DFT results

When Zn<sub>3</sub>Zr<sub>2</sub>Li (R-3m) is calculated with r2SCAN, the mean energy for a set of vacant lattice sites is 1.66 eV.
When Ga incorporated on the Ge sublattice in RbGeON (Ima2) is calculated with r2SCAN, against HSE06's band edges, the energy of the defect's acceptor level (E<sub>VBM</sub> = 0) is 1.44 eV and the trap depth of the deepest defect level, relative to the nearest band edge is 1.44 eV.
We ran r2SCAN+rVV10 on Ba<sub>4</sub>Te<sub>3</sub> (I-43d) and found that its largest atomic magnetic moment is 0.15 Bohr magnetons, its μ<sub>0M</sub> is 0.08 T, its absolute DOS spin polarization at E<sub>F</sub> is 77 % and its FM stabilisation energy against the most favourable competing order is 14 meV per magnetic atom.
When DyCoSn (Pnma) is calculated with r2SCAN, the average volume per atom is 20.9 Å³/atom. In the lab, it shows a volume of 20.26 Å³/atom (diffraction).
We ran r2SCAN+U+rVV10 on V<sub>7</sub>SrBa<sub>16</sub>I<sub>48</sub> (P-1) and found that its ρ<sub>calc</sub> is 5.05 g/cm^3 and its E<sub>hull</sub> (compound itself excluded from the hull) is 12 meV per atom.
When Sr<sub>2</sub>Si<sub>2</sub>H<sub>7</sub> (P-3) is calculated with r2SCAN, the formation energy per atom is -0.25 eV/atom.
We ran r2SCAN on PdTa<sub>6</sub>Te (Cmcm) and found that its rigidity modulus is 40 GPa and its modulus of elasticity is 110 GPa.
We ran r2SCAN on H in an interstitial position in cubic NiP<sub>2</sub> and found that its change in total cell magnetisation on addition of one hydrogen atom is 0.00 Bohr magnetons.
We ran optB86b-vdW on MoPoTe (P63mc) and found that its average volume per atom is 26.4 Å³/atom.
We ran r2SCAN+rVV10 on BiNaS<sub>2</sub> (P2/c) and found that its net magnetic moment μ is 0.00 μB per atom.
When Nb15VAl7SiC8 (P3m1) is calculated with r2SCAN, the rigidity modulus is 120 GPa and the modulus of elasticity is 296 GPa.
We ran r2SCAN on the (10-12) surface of Nb5GaGe3 (P63/mcm) and found that its work function Φ is 4.07 eV.
When Ni<sub>16</sub>Lu<sub>6</sub>Ge<sub>7</sub> (Fm-3m) is calculated with r2SCAN, the formation energy per atom is -0.57 eV/atom.
When Mn<sub>3</sub>B<sub>4</sub> (Immm) is calculated with r2SCAN, the formation energy per atom is -0.39 eV/atom. Experimentally, it has a formation enthalpy of -236.4 kJ/mol (orthorhombic, 298 K).
When SnCuKSe<sub>3</sub> (C2/c) is calculated with r2SCAN+rVV10, the ρ<sub>calc</sub> is 4.62 g/cm^3, the E<sub>hull</sub> (compound itself excluded from the hull) is -3 meV per atom and the cohesive energy (E<sub>coh</sub>) is 3.46 eV/atom.
When CsLa2AgSe4 (C2/m) is calculated with r2SCAN+rVV10, the bulk modulus B<sub>0</sub> is 38 GPa.
When ZnErSi (P6<sub>3</sub>/mmc) is calculated with r2SCAN, the formation energy per atom is -0.69 eV/atom.
When BeSrI<sub>4</sub> (I4<sub>1</sub>/amd) is calculated with r2SCAN+rVV10, the bulk modulus B<sub>0</sub> is 22 GPa.
We ran r2SCAN+rVV10 on β-MgCl2 (P-3m1) and found that its rigidity modulus is 14 GPa and its modulus of elasticity is 35 GPa.
When an InLi<sub>3</sub>SiSe<sub>5</sub>(010) slab (Pna2<sub>1</sub>) (against: water) is calculated with r2SCAN+rVV10 (remark: from the mean of two faces 0.3 eV apart), the depth of the valence band maximum below the vacuum level in semilocal DFT is 6.43 eV and the electron affinity (semilocal DFT) is 3.90 eV.
We ran r2SCAN+U on a SnMnCa<sub>2</sub>O<sub>6</sub>(11-2) slab (P2<sub>1</sub>/c) and found that its VBM depth below vacuum is 6.45 eV.
When Pd<sub>2</sub>NiTc<sub>3</sub> (P2<sub>1</sub>/m) is calculated with r2SCAN, the net magnetic moment μ is 0.00 μB per atom.
When the (001) surface of Ba3Hf5O13 (Pmma) is calculated with the study of adsorption in HSE06 (starting from r2SCAN's structures), the E<sub>ads</sub>(C) from HSE06 is 5.15 eV.
When AuNb<sub>3</sub> (Pm-3n) is calculated with r2SCAN (remark: the magnetic order is undecided), the largest atomic magnetic moment is 0.14 Bohr magnetons, the μ<sub>0M</sub> is 0.11 T, the absolute DOS spin polarization at E<sub>F</sub> is 14 % and the FM stabilisation energy against the most favourable competing order is 2 meV per magnetic atom.